PdNi (R-3m, #166) (+1% (0001) biaxial strain) was studied in MEAM (force field), where its strain-induced change in total energy equals 2.626 meV per atom and its avg. in-plane stress (+ = tension) equals 3.091 GPa. α-tungsten semicarbide (P-3m1, #164) (+0.8% (0001) biaxial strain) was studied in MACE-MPA-0 (machine-learned potential) (remark: without LO-TO splitting), where its highest Γ-point phonon frequency equals 478 cm⁻¹. Within MACE-MPA-0+D3(BJ) (machine-learned potential), ordered Mg0.5Zn0.5O (P3m1, #156) is found to have a formation energy from the elements of -2.21 eV/atom. A sheet of Bi2SbAsSe3Te3 was studied in GGA-PBEsol (remark: doubtful), where its hole conductivity effective mass (directional harmonic mean) equals 0.487 mₑ. Within GGA-PBE, CsYTi2O6 (P4/mmm, #123) (pressure: 10 GPa) is found to have a mean atomic volume of 11.8 Å^3/atom. Within r²SCAN, tetragonal LaC2 (I4/mmm) is found to have an average DOS within approximately ±0.2 eV of the Fermi level of 0.331 states/eV per atom and an average electron speed at the Fermi level of 7.469 10⁵ m/s. As measured, unstrained HgSe (F-43m) has a volume of 28.07 Å³/atom (diffraction). zinc-blende mercuric selenide (F-43m, #216) (+2.4% (111) biaxial strain) was studied in LDA, where its mean atomic volume equals 28.9 Å^3/atom. Within SevenNet-l3i5 (machine-learned potential), Sr2AsNbO6 (P4/mmm, #123) is found to have a shear modulus (VRH average) of 64.18 GPa, a modulus of elasticity (Hill average) of 164.2 GPa, an elastic stiffness c11 of 261.8 GPa, an elastic stiffness c12 of 70.01 GPa, an elastic stiffness c13 of 70.67 GPa and an elastic stiffness c33 of 185.1 GPa. Within SevenNet-0 (machine-learned potential), BaCaSn2O6 (Amm2) (remark: without LO-TO splitting) is found to have a highest Γ-point phonon frequency of 682 cm⁻¹. Within PET-OMAD-S (machine-learned potential), C15 CaIr2 (Fd-3m, #227) is found to have a mean atomic volume of 17.5 Å^3/atom. Within PET-OMat-S (machine-learned potential), RuMo (Cmmm, #65) is found to have a mean atomic volume of 14.9 Å^3/atom. Within PET-MAD-S 1.6 (machine-learned potential), a nanosheet of TaAsCl (uniaxial strain εxx = +3.2%, x ∥ shortest lattice vector) is found to have a strain-induced change in total energy of 4.251 meV per atom and a uniaxial membrane stress (negative in compression) of 1.349 N/m. MnCdTe2 (R3m, #160) (pressure: 0.5 GPa) was studied in GGA-PBEsol (remark: not the ground state), where its (V − V0)/V0 equals -1.121 %. ZnSnO2 (P4mm, #99) was studied in PBE+D3(BJ), where its ρ equals 5.351 g/cm^3, its mean distance to the closest neighbouring atom equals 2.076 Å, its unit-cell edge length a equals 3.888 Å and its mean Zn-site bond distance (CN = 4) equals 2.021 Å. Within PBEsol+D3(BJ), a nanosheet of SnSSe (+0.75% in-plane uniaxial strain perpendicular to the shortest lattice vector) (remark: doubtful) is found to have an ionization potential of 6.42 eV. Ni2Mo (P63/mmc, #194) was studied in LAK (remark: doubtful: it includes the strain energy of another functional's geometry), where its formation energy from the elements equals 0.12 eV/atom. Ga5Te3S2 (I4/mmm) (at 4 GPa) was studied in PBE+D3(BJ), where its mean atomic volume equals 20.9 Å^3/atom. Within PET-OMAD-S (machine-learned potential), Pb3La3TlGa2 (P3, #143) is found to have a mean atomic volume of 27.6 Å^3/atom. Nb2CoC2 (P4/mbm, #127) was studied in GGA-PBE, where its unit-cell edge length a equals 5.747 Å and its cell length c equals 3.242 Å. In experiments on Zr5Si3 (P63/mcm), the volume is 18.71 Å³/atom (diffraction). Within vdW-DF-C09, Mn5Si3-type Zr5Si3 (P63/mcm) is found to have a mean atomic volume of 19.0 Å^3/atom. Within LDA, Ta3Mo (P4/mmm) (-1.5% biaxial strain in the (001) plane) is found to have a theoretical Eg of 0.00 eV. Within revPBE, ordered Sc0.75In0.25N (C2/m, #12) is found to have an electron effective mass m* of 0.48 mₑ. In3GaSe2S2 (P3m1, #156) was studied in PBE+D3(BJ), where its unit-cell edge length a equals 3.877 Å, its cell length c equals 16.17 Å, its ρ equals 5.017 g/cm^3, its mean distance to the closest neighbouring atom equals 2.554 Å, its shortest bond length from S to its first coordination sphere equals 2.437 Å and its maximum first-shell S–neighbour separation r_max equals 2.534 Å. Experiment gives TiFeO3 (ilmenite, R-3) a density of 4.7 g/cm³ (specific gravity). TiFeO3 (Cmcm, #63) was studied in GGA-PBEsol, where its ρ equals 5.298 g/cm^3, its mean distance to the closest neighbouring atom equals 1.991 Å, its unit-cell edge length a equals 2.851 Å, its lattice parameter b equals 9.326 Å, its cell length c equals 7.153 Å and its minimum pair distance r_min around Fe sites equals 2.083 Å.